tetragonal Al<sub>4</sub>AgNi<sub>2</sub>Ru (P4/mmm, tetragonal) was studied in TM, where its E<sub>f</sub> equals -0.46 eV/atom.
RbKSr2Sb2 (P4mm) was studied in GGA-PBEsol, where its volume per atom equals 43.5 Å³ per atom.
Within PET-OMat-S+D3(BJ) (machine-learned potential), GaAs (gallium monoarsenide) (remark: without LO-TO splitting) is found to have a maximum zone-center phonon frequency (no LO-TO splitting) of 264 cm⁻¹. As measured, GaAs (F-43m) has a highest zone-centre phonon of 267.5 cm⁻¹ (zone-centre TO phonon).
Within HSE06, Sc3Ru3BP2 (P-62m) is found to have an electronic density of states near the Fermi level (within about 0.2 eV) of 0.147 states/eV per atom.